C6H8ClN3O5 (P-1): theory against experiment

Volume. Calculations give 9.61 Å³/atom with r2SCAN+rVV10. Experiment gives 10.70 Å³/atom (298 K, diffraction).